Computed values

With PET-OMAD-S (machine-learned potential), we obtain for tetragonal Co2PtPdSi2 (P-4m2) (+4.5% uniaxial strain parallel to [001]) an energy relative to the unstrained cell of 20.86 meV/atom and a uniaxial stress, positive in tension of 10.70 GPa.
Calculations on CuAu-ordered InGaP2 (P-4m2) (-1.5% biaxial strain in the (001) plane) with GFN1-xTB (tight binding) yield an energy relative to the unstrained cell of 3.334 meV/atom and a mean in-plane stress, positive in tension of -1.504 GPa.
With GGA-PBE, we obtain for BN (P-6m2) a density of states within about 0.2 eV of the Fermi level of 0.213 states/eV per atom and a mean Fermi velocity of 8.771 10⁵ m/s.
With r²SCAN, we obtain for AgCuPdSn (R3m) (at 9 GPa) a density of states within about 0.2 eV of the Fermi level of 0.297 states/eV per atom.
Calculations on trigonal InGaAlAs3 (P3m1) with GW (G0W0 from PBE) yield a calculated band gap of 0.6 eV.
With r²SCAN, we obtain for ferroelectric LiTaO3 (initial space group Cc) (remark: doubtful: it includes the strain energy of another functional's geometry) an energy relative to the C2/c structure of -67.13 meV/atom.
With GGA-PBEsol, we obtain for rhombohedral InGaAl2O6 (R3) a volume of 10 Å³ per atom.
Calculations on monoclinic In3TeSeS (Cm) (at 4.5 gigapascals) with r2SCAN+D3(BJ) yield a mean electron effective mass of 0.15 electron masses.
Calculations on trigonal In3N2P (P3m1) with PET-OMat-S (machine-learned potential) yield a formation energy of 0.1 eV per atom.
Calculations on tetragonal MgSnTe2 (P4/mmm) with MACE-MPA-0 (machine-learned potential) yield an elastic constant C44 of 16.12 GPa, a Poisson's ratio (Hill average) of 0.267, a longitudinal speed of sound in a polycrystal of 3.429 km/s, a transverse speed of sound in a polycrystal of 1.935 km/s and an elastic Debye temperature of 206.3 K.
With LDA, we obtain for tetragonal Ba2BiNbO6 (P4/mmm) (remark: doubtful: it includes the strain energy of another functional's geometry) a formation energy of -2.7 eV per atom.
With GGA-PBE, we obtain for TaNb3Co8 (P-4m2) (-3% biaxial strain in the (001) plane) a volume of 12 Å³ per atom.
With GGA-PBEsol, we obtain for Nb2TiVSe8 (C2/m) (+0.75% biaxial strain in the (001) plane) a lattice constant a of 11.28 Å, a lattice constant b of 6.877 Å, a lattice constant c of 6.383 Å, a density of 6.147 g/cm³, a mean distance to the nearest neighbour of 2.513 Å and a shortest distance from Se to its first shell of neighbours of 2.477 Å.
With SevenNet-l3i5 (machine-learned potential), we obtain for rhombohedral PbZnTe2 (R-3m) (remark: without LO-TO splitting) a highest zone-center phonon frequency of 111 cm⁻¹.
Calculations on tetragonal FeCoB2 (I-4m2) with r²SCAN yield a net magnetic moment of 0.5 μB per atom.
With GGA-PBE, we obtain for cubic Pb2TiSnO6 (Fm-3m) a volume of 13 Å³ per atom.
As measured, Ge (Fd-3m) has a shear modulus of 56.46 GPa and a Young's modulus of 138 GPa. Calculations on tetragonal Ge (P43212) with PW91 yield a shear modulus (Hill average) of 41.27 GPa, a Young's modulus (Hill average) of 97.82 GPa, an elastic constant C11 of 134.9 GPa, an elastic constant C12 of 19.74 GPa and an elastic constant C13 of 24.72 GPa.
Calculations on rock-salt NaF (Fm-3m) (-2% uniaxial strain parallel to [110]) with vdW-DF-cx yield a lowest optical phonon at the zone centre (negative if imaginary) of 236.1 cm⁻¹.
Calculations on B2 LaAg with PBE+D3 yield a density of states within about 0.2 eV of the Fermi level of 1.100 states/eV per atom and a mean Fermi velocity of 4.454 10⁵ m/s.
With GW (G0W0 from LDA), we obtain for cubic perovskite CsHgF3 (Pm-3m) a calculated smallest direct gap of 5.029 eV.
Calculations on cubic MgZnAl4O8 (F-43m) with SevenNet-l3i5 (machine-learned potential) yield a volume of 10 Å³ per atom.
With GGA-PBE, we obtain for Ti2CN (P4/mmm) (-0.8% uniaxial strain along [100]) a lowest optical phonon at the zone centre (negative if imaginary) of 287.0 cm⁻¹.
Calculations on monoclinic YInGa4Al2N8 (Pm) (-1.2% uniaxial strain parallel to [100]) with GLLB-SC yield a calculated band gap of 2.7 eV.
As measured, Cu3TeS3Cl (R3m) has a = 7.35, c = 10.387 Å (diffraction). With GGA-PBE, we obtain for rhombohedral Cu3TeS3Cl (R3m) a lattice constant a of 7.438 Å, a lattice constant c of 10.33 Å, a density of 4.527 g/cm³, a mean distance to the nearest neighbour of 2.332 Å, a shortest distance from S to its first shell of neighbours of 2.291 Å and a longest distance from S to its first shell of neighbours of 2.446 Å.
With GGA-PBE, we obtain for tetragonal LiAg2Al (P4/mmm) (P4/mmm-type order, 33% pairs of dissimilar atoms) a calculated band gap of 0.0 eV.
Calculations on rhombohedral Ti4C3N (R-3m) (-0.75% (0001) biaxial strain) with GGA-PBE yield a volume of 10 Å³ per atom.
Calculations on orthorhombic IrPtGe2 (Pmn21) with r²SCAN yield a volume of 16 Å³ per atom.
With r²SCAN, we obtain for rhombohedral Mo6SbS8 (R-3) a density of states within about 0.4 eV of the Fermi level of 0.357 states/eV per atom.
Calculations on monoclinic TiSi2O6 (C2) with HSEsol yield a calculated band gap of 6.1 eV.
With r2SCAN+D3(BJ), we obtain for tetragonal ZnSnO2 (P4mm) (remark: doubtful: it includes the strain energy of another functional's geometry) a formation energy of -1.2 eV per atom.
With GGA-PBEsol, we obtain for tetragonal FePt2Ni5 (P4/mmm) ((001)-plane biaxial strain: +1.5%, cell clamped out of plane) a mean distance to the nearest neighbour of 2.570 Å, a shortest distance from Ni to its first shell of neighbours of 2.567 Å and a longest distance from Ni to its first shell of neighbours of 2.603 Å.
Calculations on Li2VNbO6 (Fm-3m) with rSCAN yield a formation energy of -2.4 eV per atom.